We ran DD-r2SCANH with spin-orbit coupling on GaGeBr (space group Cmcm) and found that its calculated Eg is 1.06 eV. We ran r2SCAN meta-GGA on VNbGeC (space group P-3m1) and found that its ΔEf is -0.53 eV/atom. When CuSrO2 (space group Cmcm) is calculated with r2SCAN meta-GGA, the largest atom-resolved magnetic moment is 0.49 μ_B, the μ0M is 0.00 T and the energetic preference for ferromagnetism over the lowest-lying alternative ordering is -88 meV per magnetic atom. We ran HSE06 hybrid DFT on monoclinic Nb2SrO6 and found that its calculated Eg^dir is 4.61 eV, its ρ_calc is 5.16 g cm⁻³ and its decomposition energy ΔEd (compound minus competing phases) is -33 meV atom⁻¹. When it is measured, the band gap is 4.18 eV (powder, UV-vis diffuse reflectance absorption edge) and the density is 5.11 g/cm³ (monoclinic, 298 K). When AlScO3 (space group P63cm) is calculated with HSE06 hybrid DFT, the magnetization M is 0.00 Bohr magnetons per atom. We ran r2SCAN, from the optical spectrum on Sr2ZnIn3 (space group Cm) and found that its Drude plasma energy ħω_p is 3.29 eV. We ran r2SCAN meta-GGA on the (100) surface plane of Fe2Mn13 (space group P-1) and found that its surface energy per unit area is 1.93 J/m2. We ran Slack's formula on r2SCAN's elastic constants on double perovskite SnMgLa2O6 and found that its phonon thermal conductivity at room temperature (Slack model) is 7.32 W/mK. We ran r2SCAN meta-GGA on ordered Mg0.5Hg0.5Te (space group I-42d) (temperature: 300) and found that its largest principal value of the r2SCAN BTE lattice thermal conductivity tensor at room temperature is 0.82 W/mK, its direction-averaged phonon thermal conductivity of the isotopically pure crystal at room temperature from the Boltzmann transport equation with r2SCAN is 0.81 W/mK, its 4ph scattering rate Γ_4ph normalised by the total rate for heat-carrying modes at room temperature (BTE with r2SCAN force constants) is 31.3 %, its mean free path above which phonons carry half of the heat at room temperature (Boltzmann transport, r²SCAN) is 53.4 nm, its lattice contribution to the thermal conductivity along a at room temperature (Boltzmann transport, r2SCAN functional) is 0.80 W/mK and its κph(300 K) parallel to b from the Peierls–Boltzmann equation at the r²SCAN level is 0.80 W/mK. We ran r2SCAN+rVV10 on the (0001) surface of Mg2RhGe (space group P63/mmc) and found that its work function is 2.79 eV. We ran r2SCAN+rVV10 on SnAu4Ag4 (space group I4/mmm) and found that its current spin polarization P (majority minus minority) is 0.00 %, its √⟨v_F²⟩ is 11.18 10⁵ m/s, its smallest unscreened plasma frequency for any polarisation direction is 6.76 eV, its product of bulk resistivity and electron mean free path is 11.6 10⁻¹⁶ Ω m², its ρλ figure of merit along the optimum axis is 10.4 10⁻¹⁶ Ω m² and its resistivity times electron mean free path along the axis where the product is largest is 12.3 10⁻¹⁶ Ω m². We ran r2SCAN meta-GGA on monoclinic AlGaO3 (space group C2/m) and found that its compression modulus is 193 GPa.